First-principles data

formula & symmetry & case & theory & remark & result & observed \\
\hline
In3Te4 & Fd-3m & neutral Te-on-In antisite (6-fold site), 28-atom cell & DFT (r2SCAN) & - & mean radial displacement of the defect's first coordination shell (positive outward) 0.069 Å; maximum change in position of a host atom 0.090 Å & - \\
Hf$_2$S$_2$SeTe & P3m1, No. 156 & Bi$_\text{Te}$, substitution level 1/4 & optB88-vdW & doubtful & electronic density of states near the Fermi level (within about 0.4 eV) 0.249 states/eV per atom & - \\
HgCdCr$_{12}$Ge$_2$ & Fm$\bar{3}$, No. 202 & - & DFT (PBEsol) & - & E$_{mix}$ (ref. Cr$_6$CdGe and Cr$_6$HgGe, both Pm$\bar{3}$) -0.255 meV/atom & - \\
Al$_2$SeS & P3m1, No. 156 & Br$_\text{S}$ (site 2 of 4), substitution level 1/12 & r2SCAN+D3(BJ) & - & unit-cell parameter a 3.647 Å; unit-cell parameter c 32.34 Å; average bond length at the dopant site (3 nearest neighbors) 2.645 Å; change in average atomic volume 0.232 % & - \\
NaGeNO & Pca2$_1$, No. 29 & (100) slab, t$_{film}$ = 14.0 Å & HSE06@PBE & - & calculated E$_{gap}$ 3.70 eV & - \\
Cd3SSeTe & P3m1 & (11-20) surface, 4.4 Å film & DFT (PBE) & - & surface energy per unit area 0.18 J/m2 & - \\
L12 FeNi$_3$ & Pm$\bar{3}$m, No. 221 & Zn$_\text{Fe}$, x_Zn = 12.5% & DFT (PBEsol) & - & unit-cell parameter a 3.489 Å; average bond length at the dopant site (12 nearest neighbors) 2.494 Å; change in average atomic volume 0.183 % & - \\
Al$_3$GaO$_6$ & R$\bar{3}$, No. 148 & (11$\bar{2}$0) slab, t$_{film}$ = 7.3 Å & DFT (r2SCAN) & - & calculated lowest direct band-gap energy E$_{dir}$ 3.878 eV & Al3GaO6 (alloy, R-3c): band gap = 7.88 eV (film, XPS energy-loss onset) \\